DFT results

compound & symmetry & case & theory & remark & result & experiment \\
\hline
Ta2O5 & Pmm2 & - & HSE06@PBE & - & calculated lowest direct band-gap energy E_dir 4.415 eV & Ta2O5 (Amm2): band gap = 4.0 eV (powder, diffuse reflectance) \\
L12 FeNi3 & Pm-3m & +0.5% uniaxial strain along [001] & DFT (PBEsol) & - & ρ 9.067 g cm⁻³; average nearest-neighbour interatomic distance 2.462 Å; shortest Fe–neighbor distance in the first coordination shell 2.462 Å; distance from Fe to its farthest first-shell neighbor 2.470 Å; average transverse strain -0.176 % & - \\
Sb2SeTe2 & - & sheet, +0.75% uniaxial strain along a shortest lattice vector & r2SCAN meta-GGA & - & ΔE vs. the undeformed cell 0.308 meV per atom; σ_2D (uniaxial, tensile positive) 0.447 N/m & - \\
AlB2-type YSi₂ & - & (0001) in-plane biaxial strain of +3% & DFT (PBEsol) & - & volume 19.3 Å^3/atom & unstrained YSi2 (P6/mmm): volume = 17.71 Å³/atom (diffraction) \\
NaIn & R-3m, #166 & - & MS2 & doubtful: it includes the strain energy of another functional's geometry & total energy with respect to the C2/m structure 35.10 meV per atom & - \\
Hf₄TiCN₄ & R3m, #160 & (10-10) in-plane biaxial strain of -3% & SevenNet-0 (machine-learned potential) & - & volume 11.1 Å^3/atom & - \\
Sr₂BiNbO₆ & I4/m, #87 & - & MACE-MPA-0+D3(BJ) (machine-learned potential) & - & volume 15.1 Å^3/atom & - \\
ordered Hg₀.₅Zn₀.₅Te & P-4m2, #115 & uniaxially strained by -4.5% along [001] & Stillinger-Weber (force field) & without LO-TO splitting & highest-frequency Γ mode without LO–TO splitting 263 cm-1 & - \\